Computed values

At the r²SCAN level, O substituting for N (next to 3 Mo and 3 V) in V3Mo5N8 (P-3m1) (1 in 16) shows a lattice constant a of 5.650 Å, a c-axis lattice parameter of 5.513 Å, an average of the 6 shortest interatomic distances from the doping site of 2.249 Å and a relative change in volume per atom of 0.701 %.
According to r²SCAN+rVV10, the neutral magnesium self-interstitial (Mg$_\text{i}$) in MgGe$_2$I$_6$ (P$\bar{1}$) (simulation box of 36 atoms) has a maximum displacement of a host atom from its unrelaxed position of 1.453 Å.
According to HSE, sodium replacing indium (NaIn) in rock-salt indium monoarsenide (substitution level 1/16) (remark: doubtful: it includes the strain energy of another functional's geometry) has a substitution energy of -0.02 eV.
At the r²SCAN level, the (11-20) surface of BaAuGe (P-6m2) (8.9 Å film) shows a N(E) within ~0.2 eV of E$_F$ of 0.962 states/eV per atom.
At the WC level, a (001)-oriented MoCo$_2$ surface (Cmcm) (4.1 Å thick film) shows a workfunction of 4.70 eV.
Experiment gives Sr3NBi (Pm-3m) a band gap of 0.89 eV (powder, diffuse reflectance). According to evGW@r²SCAN, Sr3NBi (P63/mmc) has a computed widest band gap in the vicinity of the Fermi level of 0.417 eV and a computed energy gap between occupied and unoccupied states of 0.417 eV.
At the DFT-LDA level, a (0001)-oriented slab of Ca$_4$Pt$_2$Pd (around 8 Å in thickness, indices relative to the ordered structure's axes) shows a workfunction of 2.67 eV.
At the HSE06+D3(BJ) level, Si substituting for As (next to 3 Se) in As2SSe2 (P-1) (1 in 12) (remark: doubtful: it includes the strain energy of another functional's geometry) shows a substitution energy of 0.15 eV.
According to HSE, silicon replacing arsenic (SiAs) in LiSeAsS (Cm) (12.5% Si-doped) has a computed energy gap between occupied and unoccupied states of 0.000 eV.
When In0.5Al0.5N (alloy, wurtzite, P63mc) is measured, the optical gap is 2.56 eV (film, sputtered on sapphire, degenerate n-type 10^20-10^21 cm-3, Burstein-Moss shifted). At the DD-r²SCANH level, ordered In$_{0.5}$Al$_{0.5}$N (P3m1) shows a computed widest band gap in the vicinity of the Fermi level of 2.411 eV and a computed energy gap between occupied and unoccupied states of 2.411 eV.
At the GGA-PBEsol level, Ti$_2$VSi$_2$ (P4/mbm) shows a formation energy of -0.77 eV/atom.
At the r²SCAN level, RhNi$_3$Pt (Cm) shows an atomic volume of 12.4 Å3/atom.
At the PET-OMat-S+D3(BJ) (machine-learned potential) level, a (100)-oriented Hg$_3$STe$_2$ surface (Cmc2$_1$) (13.4 Å thick film) shows a surface formation energy of 0.25 J m⁻².
According to PET-OMat-S (machine-learned potential), HfZr$_3$CN$_3$ (P4mm) (remark: without LO-TO splitting) has a maximum zone-center phonon frequency (no LO-TO splitting) of 560 cm⁻¹.
At the r²SCAN level, the neutral oxygen self-interstitial (O$_\text{i}$) in LiSr$_2$AgO$_4$ (P4/mmm) (supercell size: 32 atoms, reference: pure elements) shows a formation energy E$_f$ of 0.81 eV.
According to HSE, neutral antisite boron on the aluminum sublattice (BAl) in Fe$_6$Al$_2$B (P$\bar{6}$2m) (supercell size: 27 atoms, reference: pure elements) (remark: doubtful: it includes the strain energy of another functional's geometry) has a formation energy E$_f$ of 0.95 eV.
According to HSEsol, zinc replacing hafnium (ZnHf) in rock-salt hafnium(IV) carbide (substitution level 1/16) has a N(E) within ~0.4 eV of E$_F$ of 0.182 states/eV per atom.
According to r²SCAN, Na substituting for Ca in Cs2Ca2PAs (P4mm) (1 in 8) has a M$_{tot}$ per cell of 1 Bohr magnetons and a largest on-site spin moment of 0.156 Bohr magnetons.
At the MACE-MPA-0 (machine-learned potential) level, MgRh2Bi4 (R-3m) shows a bulk modulus of 49 GPa.
At the r²SCAN level, YPt$_3$P (Pm) shows a N(E) within ~0.4 eV of E$_F$ of 0.459 states/eV per atom.
At the PET-OMat-S (machine-learned potential) level, Ni$_2$In$_3$Au$_5$Ag$_2$ (Imm2) shows an atomic volume of 17.7 Å3/atom.
According to optB88-vdW, a (110)-oriented Tl$_2$ZrBr$_6$ surface (C2/m) (11.9 Å thick film) (remark: doubtful: the cells may differ in a second way, such as a distortion that only some of them made, so their differences needn't come from the stated change) has a surface formation energy of 0.17 J m⁻².
According to HSE, a (010)-oriented Hf$_2$PtGe$_2$ surface (C2/m) (4.0 Å thick film) has a workfunction of 4.31 eV.
According to HSE12, a (11$\bar{2}$0)-oriented β-polonium surface (11.9 Å thick film) (remark: doubtful) has a N(E) within ~0.2 eV of E$_F$ of 0.426 states/eV per atom.